KAsO3 (Pbcn): theory against experiment

### Volume
| source | value | notes |
|---|---|---|
| r²SCAN | 16.04 Å³/atom | calculated |
| measured | 15.79 Å³/atom | 100 K, diffraction |